{"compound": "GaAlTe2Se", "space_group": "Cmc21", "method": "rVV10", "volume per atom [Å^3/atom]": 28.0}
{"compound": "Al4SiC4", "space_group": "P63mc", "method": "PBE0", "computed bandgap energy [eV]": 2.66, "measured": "band gap 2.4 eV (hexagonal, single crystal, UV-Vis-NIR transmittance)"}
{"compound": "orthorhombic SiSn", "space_group": "Pmma", "system": "at 2 GPa", "method": "MACE-MPA-0 (machine-learned potential)", "volume per atom [Å^3/atom]": 26.4}
{"compound": "NiAs-type CuSn", "space_group": "P63/mmc", "method": "r2SCAN", "basal-plane resistivity due to electron-phonon scattering at 300 K [micro-ohm cm]": 5.449, "phonon-limited electrical resistivity ρc at 300 K [micro-ohm cm]": 7.271, "electron-phonon coupling parameter": 0.350, "electron mean free path λ (300 K) [nm]": 16.14}
{"compound": "tetragonal Al2BaCaIn2Te8", "space_group": "P422", "system": "-3% biaxial strain in the (001) plane", "method": "PBEsol", "volume per atom [Å^3/atom]": 32.3}
{"compound": "InPtPd2", "space_group": "P4/mmm", "method": "SOGGA11", "lowest zone-center optical phonon frequency (negative if imaginary) [cm⁻¹]": 100.3}
{"compound": "monoclinic AcAs4K2LaLi4", "space_group": "C2/m", "method": "r2SCAN", "remark": "doubtful", "CBM effective mass [m₀]": 0.77}
{"compound": "r-BN", "system": "+2% biaxial strain in the (0001) plane", "method": "DD-RSH-CAM", "computed bandgap energy [eV]": 6.30, "measured": "unstrained BN (3-layer polytype, R3m): optical gap 5.95 eV (8 K, micro-photoluminescence)"}
{"compound": "Li2Tl2STe3", "space_group": "C2", "system": "-0.5% biaxial strain in the (001) plane", "method": "r2SCAN", "volume per atom [Å^3/atom]": 31.3}
{"compound": "orthorhombic Ca2NiAuIn4 intermetallic", "space_group": "Amm2", "method": "LDA", "remark": "doubtful: it includes the strain energy of another functional's geometry", "enthalpy of formation [eV atom⁻¹]": -0.49}
{"compound": "tetragonal As4Ga5Sb", "space_group": "I-4m2", "method": "rMGGAC", "computed smallest direct gap [eV]": 1.457}
{"compound": "monoclinic S3SeSn6Te2", "space_group": "Cm", "method": "PBEsol", "mean interatomic distance between tellurium and its 6 nearest neighbouring atoms [angstrom]": 3.105, "mean interatomic distance between selenium and its 6 nearest neighbouring atoms [angstrom]": 3.004}
{"compound": "tetragonal AuRhIn2 intermetallic", "space_group": "P4/mmm", "system": "on the lattice of IrRhIn2", "method": "LDA", "density of states within about 0.2 eV of the Fermi energy [states/eV per atom]": 0.407, "avg. Fermi velocity vF [10⁵ m/s]": 7.364}
{"compound": "tetragonal Ti2MoGa intermetallic", "space_group": "P4/mmm", "method": "r2SCAN", "compression modulus [GPa]": 151}
{"compound": "orthorhombic magnesium tin oxide (Mg2SnO4)", "space_group": "Pbam", "method": "PBEsol", "ΔE (vs. Fd-3m phase) [meV/atom]": 0.52}
{"compound": "SrGa2O4", "space_group": "P21/m", "method": "PBEsol", "crystallographic density Dx [g/cm³]": 5.715, "average distance from each atom to its closest neighbor [angstrom]": 2.036, "unit-cell parameter a [angstrom]": 5.802, "unit cell dimension b [angstrom]": 4.021, "unit-cell parameter c [angstrom]": 7.395, "∠(a, c) of the conventional cell [deg]": 101.3}
{"compound": "orthorhombic bismuth aluminum oxide (BiAlO3)", "space_group": "Amm2", "method": "DD-RSH-CAM", "computed bandgap energy [eV]": 4.14}
{"compound": "monoclinic Br3ClSr4Te2", "space_group": "Cm", "method": "HSE06+D3(BJ)", "G_Hill [GPa]": 14.27, "polycrystalline Young's modulus (Hill) [GPa]": 37.42, "highest Γ-point phonon frequency of the simulation cell [cm⁻¹]": 183.0, "mixing energy relative to Sr2TeBr2 and Sr2TeCl2 in the P-3m1 structure [meV/atom]": 3.330, "Poisson's ratio from the Hill-averaged bulk and shear moduli": 0.311, "longitudinal wave velocity of the polycrystalline aggregate [km/s]": 3.425}
{"compound": "trigonal Ag2GaAl2 intermetallic", "space_group": "P-3m1", "method": "HSE06", "enthalpy of formation [eV atom⁻¹]": 0.08}
{"compound": "tetragonal GeRu2SiY", "space_group": "I4mm", "method": "PBEsol", "lowest zone-center optical phonon frequency (negative if imaginary) [cm⁻¹]": 129.3, "basal-plane resistivity due to electron-phonon scattering at 300 K [micro-ohm cm]": 23.62, "phonon-limited electrical resistivity ρc at 300 K [micro-ohm cm]": 12.49, "electron-phonon coupling parameter": 0.308, "electron mean free path λ (300 K) [nm]": 7.469}
{"compound": "monoclinic GaInS2Se", "space_group": "Cm", "method": "r2SCAN", "volume per atom [Å^3/atom]": 25.2}
{"compound": "YAgSSe", "space_group": "Cmm2", "method": "r2SCAN+D3(BJ)-ATM", "remark": "without LO-TO splitting", "highest-frequency Γ mode without LO–TO splitting [cm⁻¹]": 302}
{"compound": "tetragonal B4NP2Sb", "space_group": "P-4m2", "method": "GFN1-xTB (tight binding)", "remark": "without LO-TO splitting", "highest-frequency Γ mode without LO–TO splitting [cm⁻¹]": 852}
{"compound": "Na4AgI5", "space_group": "Immm", "method": "B3PW91", "computed smallest direct gap [eV]": 3.934}
{"compound": "hexagonal lithium strontium arsenide (LiSrAs)", "space_group": "P63/mmc", "method": "mBJ", "computed bandgap energy [eV]": 1.78}
{"compound": "MgIn2Se4", "space_group": "R-3m", "method": "rVV10", "remark": "without LO-TO splitting", "highest-frequency Γ mode without LO–TO splitting [cm⁻¹]": 250}
{"compound": "Pb3Nb2O8", "space_group": "R-3m", "method": "vdW-DF2", "enthalpy of formation [eV atom⁻¹]": -2.32}
{"compound": "orthorhombic Ca3Y2LuRh6 intermetallic", "space_group": "Cmmm", "method": "PBEsol", "computed bandgap energy [eV]": 0.00}
{"compound": "Ca3Ti2O7", "space_group": "I4/mmm", "method": "r2SCAN+D3(BJ)-ATM", "volume per atom [Å^3/atom]": 11.9}
{"compound": "Hg3ZnTe4", "space_group": "Amm2", "method": "r2SCAN", "longest Hg bond length in the first coordination shell [angstrom]": 2.851}
{"compound": "orthorhombic gallium aluminum nitride (GaAlN2)", "space_group": "Pmn21", "method": "PBEsol on HSE06 bands+SOC", "directionally averaged electron mobility at 300 K [cm2/V·s]": 915.3, "electron mobility μn (avg. in strained plane, T = 300 K) [cm2/V·s]": 1006, "electron mobility μe normal to the strain plane at 300 K [cm2/V·s]": 734.5, "300 K hole mobility μp, avg. over crystal directions [cm2/V·s]": 62.24, "300 K average hole mobility in the plane of the applied strain [cm2/V·s]": 77.66, "hole mobility μ⊥ at 300 K (perpendicular to the strain plane) [cm2/V·s]": 31.40, "measured": "Al0.5Ga0.5N (alloy, P63mc): electron mobility 33.6 cm²/(V s) (film, doped, 1.4e+18 carriers per cm³, 295 K, Hall mobility, van der Pauw Hall effect); Al0.5Ga0.5N (alloy, wurtzite, P63mc): hole mobility 2.7 cm²/(V s) (film, 2.2e+17 carriers per cm³, p-type, Mg-doped, on AlN/sapphire template)"}
{"compound": "monoclinic copper aluminum sulfide (CuAlS2)", "space_group": "Pm", "system": "at 0.5 GPa", "method": "MACE-MPA-0+D3(BJ) (machine-learned potential)", "lowest zone-center optical phonon frequency (negative if imaginary) [cm⁻¹]": 115.5}